Ba2Ni2Rh (R-3m, rhombohedral) by r²SCAN+rVV10 -> mean atomic volume 28.2 Å3/atom
V2.25Ti0.75O5 (P-1), random alloy by r²SCAN+U (remark: The cell didn't keep the structure that is given, since the atoms of one kind of site moved 0.08 Å together, so its values are those of a distorted form) -> mean atomic volume 10.5 Å3/atom
W0.872Te0.128S2 (R3m), random alloy by r²SCAN+rVV10 (remark: The semilocal gap was 0.10 eV narrower at other k-points than at the end members' valleys, so the gap is too wide by about that) -> mean atomic volume 19.0 Å3/atom
Al0.633Ru0.367As (F-43m, cubic), random-alloy phase by r2SCAN -> mean atomic volume 22.0 Å3/atom
beta-gallium oxide by r2SCAN -> mean atomic volume 10.5 Å3/atom; vs experiment: volume = 10.44 Å³/atom (273 K, diffraction)
Sr4Ti4O11 (Amm2) by r²SCAN+U -> mean atomic volume 12.7 Å3/atom
Sc4AsS3 (I4/mmm, tetragonal) by r2SCAN -> mean atomic volume 18.4 Å3/atom
Sc0.5Zr0.5Au3 (Pmmn), random alloy by r2SCAN -> mean atomic volume 18.1 Å3/atom
cubic antiperovskite La3AlN by r²SCAN+rVV10 -> mean atomic volume 26.3 Å3/atom
HfSi1.5Ge0.5 (Cmcm, orthorhombic), random-alloy phase by r2SCAN -> mean atomic volume 16.6 Å3/atom
CuAl0.107B0.893Se2 (I-42d, tetragonal), random-alloy phase by r2SCAN -> mean atomic volume 17.4 Å3/atom
Ta0.5Ti1.5GaC (P63/mmc), random alloy by r2SCAN -> mean atomic volume 13.7 Å3/atom
Y1.25Zr3.75Ge3 (P63/mcm, hexagonal), random-alloy phase by r2SCAN -> mean atomic volume 21.0 Å3/atom
Sc0.75Cr0.25N (Fm-3m, cubic), random-alloy phase by r2SCAN -> mean atomic volume 10.7 Å3/atom
Ba0.25Sr1.75SiO4 (Pnma), random alloy by r2SCAN (remark: The cell didn't keep the structure that is given, since the atoms of one kind of site moved 0.35 Å together, so its values are those of a distorted form) -> mean atomic volume 14.3 Å3/atom
PuBr2F (P63/mmc, hexagonal) by r²SCAN+rVV10 -> mean atomic volume 25.4 Å3/atom